PBE+D3(BJ) predicts that tetragonal SrHBr (space group P4/nmm) (on the lattice of SrHI) has a static permittivity of 10.5. r²SCAN+rVV10 gives monoclinic TiNb2TaC4 (space group P2/m) an energy of formation of -0.84 eV per atom. PBEsol predicts that tetragonal MnCoNi (space group I4mm) has a lattice constant a of 2.890 Å, a lattice constant c of 7.621 Å, a density of 9.004 g/cm³ and a mean distance to the nearest neighbour of 2.390 Å. Stillinger-Weber (force field) gives zinc-blende CdS (space group F-43m) (+1% uniaxial strain along [001]) a volume of 25.0 Å³ per atom. When unstrained CdS (F-43m) is measured, the volume is 24.81 Å³/atom (diffraction). rev-vdW-DF2 predicts that monoclinic CrPtS4 (space group P2/m) has a density of 5.944 g/cm³, a mean distance to the nearest neighbour of 2.369 Å, a lattice constant a of 5.002 Å, a lattice constant b of 3.498 Å, a lattice constant c of 5.992 Å and a β of the conventional cell of 90.33 °. SevenNet-l3i5 (machine-learned potential) gives monoclinic Bi2CSe (space group Cm) (remark: doubtful: this method may have relaxed the cell to another structure than the given one; without LO-TO splitting) a top optical phonon of 342 cm⁻¹. PBE gives VTe2 (space group P-3m1) a volume of 27.5 Å³ per atom. Experiment gives VTe2 (C2/m) a volume of 24.47 Å³/atom (diffraction). PBE gives orthorhombic HfSnO4 (space group Pnc2) a computed band gap of 2.78 eV. HSE06 predicts that rhombohedral Sc2Se2Te (space group R3m) has a computed smallest direct gap of 1.799 eV. PBE predicts that beta-NaFeO2-type ZnGeN2 (+2% biaxial strain in the (001) plane, other dimensions held) has a mean electron mass of 0.15 electron masses. PBEsol gives monoclinic Mg5Zn2O7 (space group C2/m) (+3% uniaxial strain along [010]) a volume of 9.6 Å³ per atom. LDA predicts that a two-dimensional structure of PbSe (+0.5% uniaxial strain in its plane, at right angles to a shortest lattice vector) has a computed smallest direct gap of 1.122 eV. LDA predicts that cubic BN (+1.5% uniaxial strain along [111]) has a volume of 5.8 Å³ per atom. In experiments on unstrained BN (F-43m), the volume is 5.91 Å³/atom (diffraction). GLLB-SC predicts that TiO2-B (-3% biaxial strain in the (001) plane) has a computed band gap of 5.35 eV. Measurements on TiO2 (TiO2 (B), C2/m) find a band gap of 3.0 eV (n-type). GLLB-SC predicts that trigonal ordered Sn0.25Ge0.25Si0.5O2 (space group P3) (+0.8% biaxial strain in the (0001) plane) has a mean electron mass of 0.74 electron masses. PBE gives GeZrTiO6 (space group P3m1) a computed smallest direct gap of 1.649 eV.